DFT results

## 3R-CaSi2
r2SCAN results
resistivity times mean free path, ρλ (in the basal plane): 50.89 10⁻¹⁶ Ω m²
resistivity times mean free path, ρλ (along c): 48.77 10⁻¹⁶ Ω m²

## hcp Zn in P63/mmc, +1.2% biaxial strain in the (0001) plane
r2SCAN results
volume: 14.3 Å³ per atom
experimental value: unstrained Zn (P63/mmc): volume 15.21 Å³/atom (diffraction)

## TiSiCN in P4/mmm
PBEsol results
remark: without LO-TO splitting
highest zone-center phonon: 634 cm⁻¹

## ScInN2 in P-4m2
PBE results
volume: 15.3 Å³ per atom